ZrSi₂ [P6₂22] / HSE06 hybrid DFT / volume 16 Å³/atom [measured: ZrSi2 (Cmcm): volume = 16.71 Å³/atom (diffraction)]
Ge4SeTe3 [Pm] / DFT-LDA / volume 25 Å³/atom
Fe₂S₃N [C2/m], C2/m chemical order, 0% hetero-pairs / HSE12s (remark: doubtful: it includes the strain energy of another functional's geometry) / energy difference ΔE with respect to the Pm ordered configuration -20.96 meV atom⁻¹
Sr₃RuFe₂O₉ [P3̄m1], biaxially strained by +0.5% in the (112̄0) plane / r2SCAN meta-GGA / density of states within about 0.4 eV of the Fermi energy 0.185 states/eV per atom / spin polarization P close to the Fermi level 12.91 % / largest local magnetic moment (spin contribution) 3.626 μ_B / strain-induced change in total energy 0.377 meV atom⁻¹ / ⟨σ_∥⟩ (tension positive) 1.447 GPa
La₂NiCuGe₂ [P6̄m2] / TM / volume 21 Å³/atom
PuB₁₂ [Fm3̄m] / DFT (PBEsol) / volume 8 Å³/atom
BaAlAsPO₈ [P3m1], applied [11̄00]–[0001] shear of +5.4% / r2SCAN+D4 / calculated E_g 0.0 eV
NaFeF₆ [R3̄] / MS1 / volume 12 Å³/atom
PbGe3 [P3m1] / PET-OMAD-S (machine-learned potential) / formation energy 0.1 eV atom⁻¹
Ni5AgCu4Bi2 [Cm] / SOGGA / density of states within about 0.4 eV of the Fermi energy 0.622 states/eV per atom
ordered In₀.₈₇₅Al₀.₁₂₅Sb [Amm2] / HSE06 hybrid DFT / calculated smallest direct gap 0.509 eV
As₅P, ultrathin sheet, biaxial strain ε_∥ = +0.75% / HSE06 hybrid DFT / calculated smallest direct gap 0.919 eV
C₄H₁₂F₄O₂Se₂Sn₂ [P1̄] / DD-r2SCANH / calculated smallest direct gap 6.862 eV
CeRh₃B [Pm3̄m] / DFT (PBEsol) / incompressibility 207 GPa
PbSiGe₂ [Pmm2], (001) in-plane biaxial strain of +1.5%, no out-of-plane cell relaxation / DFT (PBEsol) / density of states within about 0.2 eV of the Fermi energy 0.137 states/eV per atom / strain-induced change in total energy 4.481 meV atom⁻¹ / ⟨σ_∥⟩ (tension positive) 1.767 GPa
TaZn₃ [P6̄m2] / r2SCAN meta-GGA / volume 15 Å³/atom